First-principles data

According to PET-OMat-S (machine-learned potential), Cd2Zn5STe6 (space group R3m) has an elastic constant C44 of 15.87 GPa. At the optB88-vdW level, a neutral Sn-on-S antisite (site 1 of 2) in SnPtS2Se2 (space group P3m1) (24-atom cell, from the pure elements) (remark: doubtful: it includes the strain energy of another functional's geometry) shows a formation energy E_f of 1.83 eV. At the GGA-PBE level, a (100)-oriented slab of Pt2Ni3 (film thickness ~8 Å, {211}-oriented with respect to the parent cubic axes, Mn in place of the outermost Pt) shows a WF of 4.29 eV. According to GGA-PBEsol, a (110)-oriented surface of beta-PtI2 (space group P21/c) (10.3 Å thick) has a surface formation energy of 0.24 J/m2. According to GGA-PBE, NiCuAl2 (space group Cm) has a cell volume per atom of 12.9 Å3/atom. At the GGA-PBE level, a (001)-oriented surface of TiSi2-type TiGe2 (6.6 Å thick) shows an electronic density of states near the Fermi level (within about 0.2 eV) of 1.073 states/eV per atom. According to r²SCAN, Bi_{Nb} in δ′-NbN (space group P63/mmc) (1 in every 18 substituted) has a substitutional energy of 6.83 eV. Experimentally, Pd3P (Pnma) has a volume of 14.35 Å³/atom (diffraction). According to r²SCAN, cementite-type Pd3P has a cell volume per atom of 14.6 Å3/atom. At the HSE06@PBE level, a (010)-oriented surface of HgP4 (space group P21/c) (13.0 Å thick) shows a calculated direct gap Eg,dir of 1.028 eV. According to PBE+D3(BJ), Ge_{Ga} (next to 1 In and 3 Se) in InGa3Se2S2 (space group P3m1) (16.7% Ge substitution) has a lattice parameter a of 3.739 angstrom, a unit-cell parameter c of 15.85 angstrom, a ⟨dNN⟩ (dopant site, 4-fold coordination) of 2.694 angstrom and a relative change in volume per atom of -1.676 %. At the BLYP level, a (001)-oriented surface of rock-salt HfN (13.5 Å thick) (remark: doubtful: it includes the strain energy of another functional's geometry) shows a surface formation energy of 1.09 J/m2. According to GGA-PBEsol, a (111) film of TiCo3 (about 8 Å thick, with Rh for the outermost Co) has an electronic density of states near the Fermi level (within about 0.2 eV) of 1.224 states/eV per atom, a spin polarization near EF of -4.85 % and a largest atomic spin magnetic moment of 0.466 Bohr magnetons. According to HSE, a (0001)-oriented surface of Li3Bi (space group P63/mmc) (4.2 Å thick) has an electron affinity χ of 1.92 eV. At the HSEsol level, a (100)-oriented surface of YSc2InN4 (space group I4/mmm) (7.0 Å thick) shows a calculated direct gap Eg,dir of 2.150 eV. At the PET-MAD-S 1.6 (machine-learned potential) level, BaSr4Al9 (space group R-3m) shows a cell volume per atom of 25.7 Å3/atom. According to GGA-PBE, a neutral Y vacancy in Y3ScCu4 (space group Im-3m) (32-atom cell, from the pure elements) has a formation energy E_f of 2.17 eV. At the GGA-PBE level, neutral V_{Hg} (next to 3 S and 1 Se) in HgZnSSe (space group P3m1) (32-atom host supercell, chemical potentials taken from the elemental phases) (remark: doubtful: it includes the strain energy of another functional's geometry) shows a formation energy E_f of 1.03 eV. At the rev-vdW-DF2 level, a 2D slab of In6Se5S (space group Cm) (layer count 1) (remark: doubtful) shows an E_vac − E_VBM of 6.25 eV. According to SevenNet-0 (machine-learned potential), a (100)-oriented surface of RuCuAl4 (space group I422) (9.0 Å thick) has a surface formation energy of 1.33 J/m2. According to HSE, a (110)-oriented surface of chalcopyrite MgGeAs2 (6.3 Å thick) has a calculated Eg of 1.00 eV. According to GGA-PBE, a 2D slab of PbGeCTe (space group P3m1) (layer count 3) (remark: doubtful) has a WF of 4.12 eV. According to GGA-PBEsol, a (11-20)-oriented surface of CuPt-ordered Ga0.5Al0.5As (16.0 Å thick) has a surface formation energy of 0.77 J/m2. At the GGA-PBE level, a (001)-oriented surface of alabandite (MnS) (15.3 Å thick) (remark: not the ground state) shows an electronic density of states near the Fermi level (within about 0.2 eV) of 0.507 states/eV per atom, a spin polarization near EF of 8.33 % and a largest atomic spin magnetic moment of 4.115 Bohr magnetons. At the SevenNet-0+D3(BJ) (machine-learned potential) level, a neutral Te-on-S antisite in Sb2SSeTe (space group R3m) (35-atom cell, from the pure elements) shows a formation energy E_f of 0.39 eV.